First-principles data

DFT (LDA) predicts that Cd substituting for Si in ilmenite-type ZnSiO3 in R-3 (1 in 14) has a net magnetic moment of the simulation cell (spin only) of 1.999 μ_B and a maximum atom-resolved spin moment of 0.211 μ_B.

DFT-PBEsol predicts that the (100) surface of orthorhombic Pb2CdS3 in Immm (6.0 Å thin film) has a surface energy γ of 0.72 J m-2.

DFT-HSE06 gives the (110) surface of monoclinic Ge2Si3 in C2/c (14.0 Å layer with hydrogen surface passivation) an ionization potential of 4.96 eV.

r2SCAN+D3(BJ)-ATM+SOC predicts that tetragonal LaRhGe in I41md has a density of electronic states g(E) within roughly 0.2 eV on either side of the Fermi level of 0.540 states/eV per atom.

DFT-r2SCAN gives neutral Si_Pt (site 2 of 3) in tetragonal Sc2Pt4ZnSi3 in P-4m2 (30-site supercell) a density of electronic states g(E) within roughly 0.4 eV on either side of the Fermi level of 0.471 states/eV per atom.

Experiment gives Ba2DySbO6 (Fm-3m) a volume of 14.98 Å³/atom (diffraction). DFT-PBEsol predicts that Ba2DySbO6 in Fm-3m has a V/N of 14.9 Å3/atom.

DFT-r2SCAN gives the (010) surface of Y5HfN6 in C2/m (5.1 Å film) a mean nearest-neighbour distance of 2.295 angstrom, a z_max − z_min of the slab's atomic positions of 3.305 angstrom and a closest atom–atom distance of 2.200 angstrom.

PET-OMat-S (machine-learned potential) gives a neutral H interstitial in CsK2ScP2O8 in P-3m1 (28-atom cell, from the pure elements) a defect formation enthalpy ΔHf of 1.31 eV.

B3LYP predicts that monoclinic In6P2AsSb3 in Pm has a calculated widest band gap in the vicinity of the Fermi level of 0.240 eV and a calculated gap between the highest occupied and lowest unoccupied levels of 0.240 eV.

DFT-r2SCAN gives a neutral Sc vacancy (site 2 of 2) in Ba4Sc3O10 in I4/mmm (34-atom cell) a density of electronic states g(E) within roughly 0.4 eV on either side of the Fermi level of 1.089 states/eV per atom.

DFT-r2SCAN predicts that Rb2Li2Zn2TeS3 in C2 has a heat of formation of -1.24 eV/atom.

MACE-MPA-0 (machine-learned potential) gives neutral V_Sn in rhombohedral SnZnGe2O6 in R3 (40 atoms per supercell, pure elements as reference) a defect formation enthalpy ΔHf of -3.35 eV.

optB88-vdW predicts that neutral Sr_i in monoclinic SrSe2 in C2/c (selenium-rich, 24 atoms/cell) (remark: doubtful: it includes the strain energy of another functional's geometry) has a defect formation enthalpy ΔHf of 2.94 eV.

HSE12s gives trigonal Ca3Ni2Zn2Sb4 in P-3m1 a density of electronic states g(E) within roughly 0.4 eV on either side of the Fermi level of 0.390 states/eV per atom.

MS0 gives tetragonal K2SBr5Cl in I4mm (remark: doubtful: the cell and its end members may not have kept one structure) an energy of mixing ΔE_mix (reference states: K2SCl6 and K2SBr6, both in space group Fm-3m) of 3.243 meV/atom.

DFT-HSE06 gives Sc substituting for Fe in FeB in Cmcm (1 in 12) (remark: doubtful: it includes the strain energy of another functional's geometry) a substitution energy E_sub of -0.43 eV.